Computed values

Fe3CoNi2 [Pmmm]; LDA (VWN); magnetization M: 1.62 μB per atom
ZnO [P3m1]; CHGNet 0.3.0+D3(BJ) (machine-learned potential) (remark: without LO-TO splitting); top zone-centre optical mode: 498 cm-1; vs lab value: ZnO (P63mc): highest zone-centre phonon 552 cm⁻¹ (the silent B1 mode, at 10 K, by inelastic neutron scattering, on a single crystal)
cubic TiCr2 [Fd-3m]; MS2; mean atomic volume: 13.2 Å^3/atom; vs lab value: TiCr2 (P63/mmc): volume 14.05 Å³/atom (diffraction)
tetragonal HfScTi2P2 [P4mm]; r2SCAN; mean atomic volume: 16.2 Å^3/atom